Computed values

Q: What does PBEsol give for BaO₉Sn₃Sr₂ (space group P4/mmm) (+0.8% equibiaxial strain in (001))?
A: The ε⊥ (normal to the (001) plane) is -0.430 %.

Task: estimate the bond-order (force field) result for Cd3SeTe2 (space group I-4m2) (-0.8% biaxial strain in the (001) plane).
Answer: E(ε) − E(0) 0.691 meV atom⁻¹ and avg. in-plane stress (+ = tension) -0.440 GPa

Task: estimate the rSCAN result for a 2D slab of SSeTi.
Answer: density of electronic states g(E) within roughly 0.2 eV on either side of the Fermi level 0.208 states/eV per atom

Task: estimate the rev-vdW-DF2 result for cubic PdSe₂ (+1.5% equibiaxial strain in (010)).
Answer: computed energy gap 0.00 eV
Experiment gives unstrained PdSe2 (Pbca) a band gap of 0.4 eV (powder, resistivity).

Q: What does PBE give for wurtzite AlN (space group P63mc) (+2% uniaxial strain along [11-20], other dimensions held)?
A: The computed lowest direct bandgap is 3.834 eV.
As measured, unstrained AlN (2H, P63mc) has a band gap of 6.2 eV (direct).

Task: estimate the PBE result for ordered Zr₀.₄Ti₀.₆N (space group R3̄m) (-1% equibiaxial strain in (0001)).
Answer: ε⊥ (normal to the (0001) plane) 0.810 %

Task: estimate the GFN1-xTB (tight binding) result for AlAs₃Ga₂ (space group P3m1) (-1% uniaxial strain parallel to [112̄0]).
Answer: lowest zone-center optical phonon frequency (negative if imaginary) 41.91 cm^-1

Q: What does PBE+D3(BJ) give for S₂Se₄Sn₃ (space group R3) (pressure: 0.5 GPa)?
A: The computed lowest direct bandgap is 0.858 eV.